DFT results

DFT-r2SCAN predicts that Na5NpO6 in C2/m (+2.25% biaxial strain in the (100) plane) has a min. optical phonon freq. at Γ (imag. as negative) of 47.26 1/cm, a one-third of the trace of the high-frequency dielectric tensor of 3.171 and a static refractive index n(0) averaged over directions of 1.781. DFT-PBEsol gives Co₃Pd in Pmmn, #59 (on the lattice of Co3Ni) a magnetization M of 1.32 μB per atom. DFT-HSE06 predicts that Bi₂Ge₂O₇ in Fd-3m, #227 (+2.4% uniaxial strain along [001]) has an effective mass of electrons of 0.54 m_0. AM05 gives Sc2TaCo in Imm2 (-1% biaxial strain in the (010) plane) an average DOS within approximately ±0.2 eV of the Fermi level of 0.935 states/eV per atom and an average Fermi velocity of 2.484 10⁵ m/s. DFT-r2SCAN predicts that Y2TaAs3O in Immm has a heat of formation of -1.49 eV per atom. DFT-r2SCAN predicts that Mn₂CoPd₉ in P4/mmm, #123 has a magnetization M of 1.13 μB per atom. MACE-MPA-0 (machine-learned potential) predicts that Ag₂AuSn in P4/mmm, #123 has a bulk modulus of 74 GPa. Experimentally, NaCrS2 (R-3m) has a volume of 17.77 Å³/atom (300 K, diffraction). DFT (LDA) predicts that NaCrS₂ in P-3m1, #164 has a volume of 16.9 A^3/atom. DFT-PBEsol predicts that Sn₂BiAsSe₂S₃ in Cm, #8 (remark: doubtful) has an extinction coefficient k at 589 nm of 3.375. DFT-PBEsol predicts that Ba2SrTlO in P4/mmm has a heat of formation of -1.30 eV per atom. DFT-PBEsol predicts that IrAl₈ in I4/mmm, #139 has a volume of 15.3 A^3/atom. rVV10 gives C₃H₁₂AlN in R3m, #160 (+2.4% biaxial strain in the (11-20) plane) a computed min. direct gap of 5.302 eV. MACE-MPA-0 (machine-learned potential) gives Y₃CoAg₂ in P4/mmm, #123 a bulk modulus of 69 GPa. r2SCAN0 predicts that SO₂Cl₂ in Fdd2, #43 has a computed electronic band gap of 6.67 eV. DFT-r2SCAN gives VNiBi in P6₃/mmc, #194 (remark: not the ground state; doubtful) a bulk modulus of 101 GPa. v2-sregTM predicts that CrSn₂O₆ in P4₂/mnm, #136 (-2.4% uniaxial strain along [110]) has a largest on-site spin moment of 1.944 μ_B and a median optical transition energy of 4.939 eV.